Calculated properties

As measured, Na2CO3 (C2/m) has a highest zone-centre phonon of 1425 cm⁻¹ (film, 80 K, infrared absorption). DFT-PBE gives Na$_2$CO$_3$ (C2/m, monoclinic) (remark: without LO-TO splitting) a highest zone-center phonon frequency of 1405 cm⁻¹. In the lab, unstrained SiO2 (rutile (stishovite), P42/mnm) shows a highest zone-centre phonon of 967 cm⁻¹ (Raman scattering). DFT-PBEsol predicts that ideal beta-cristobalite SiO$_2$ (under biaxial strain of +1% in the (111) plane, other dimensions fixed) (remark: without LO-TO splitting) has a highest zone-center phonon frequency of 1152 cm⁻¹. SevenNet-0 (machine-learned potential) gives YbMg$_2$Bi$_2$ (P-3m1, trigonal) ((0001) in-plane biaxial strain of +2.4%) (remark: without LO-TO splitting) a highest zone-center phonon frequency of 177 cm⁻¹. MACE-MPA-0 (machine-learned potential) predicts that Ga$_2$AlSb$_3$ (I-4m2, tetragonal) ((001) in-plane biaxial strain of -1%) (remark: without LO-TO splitting) has a highest zone-center phonon frequency of 293 cm⁻¹. PET-OMat-S (machine-learned potential) predicts that InAlPSb (Pmm2, orthorhombic) (+2.4% [001] uniaxial strain) (remark: without LO-TO splitting) has a highest zone-center phonon frequency of 352 cm⁻¹. As measured, unstrained GaN (P63mc) has a highest zone-centre phonon of 692 cm⁻¹ (300 K, inelastic x-ray scattering). GFN1-xTB (tight binding) gives wurtzite GaN (P6$_3$mc, hexagonal) ((10-10) in-plane biaxial strain of +1.6%) (remark: without LO-TO splitting) a highest zone-center phonon frequency of 441 cm⁻¹. DFT-PBEsol gives AgZnH$_2$ (P4/mmm, tetragonal) (remark: without LO-TO splitting) a highest zone-center phonon frequency of 1738 cm⁻¹. In the lab, unstrained NaCoO2 (R-3m) shows a highest zone-centre phonon of 586 cm⁻¹ (powder, Raman scattering). DFT-PBEsol gives O3-NaCoO2 (R-3m) (-4.5% uniaxial strain along [0001]) (remark: without LO-TO splitting) a highest zone-center phonon frequency of 588 cm⁻¹. PET-OMAD-S (machine-learned potential) gives MgCdAsCl (P-6m2, hexagonal) (remark: without LO-TO splitting) a highest zone-center phonon frequency of 216 cm⁻¹. MACE-MPA-0 (machine-learned potential) gives MnAuP (P-62m, hexagonal) (remark: without LO-TO splitting) a highest zone-center phonon frequency of 239 cm⁻¹. PET-OMat-S (machine-learned potential) predicts that NaScNi$_4$Si$_2$ (P-6m2, hexagonal) (remark: without LO-TO splitting) has a highest zone-center phonon frequency of 375 cm⁻¹. DFT (LDA) predicts that ZnSnO2 (P21/m) (remark: without LO-TO splitting) has a highest zone-center phonon frequency of 596 cm⁻¹.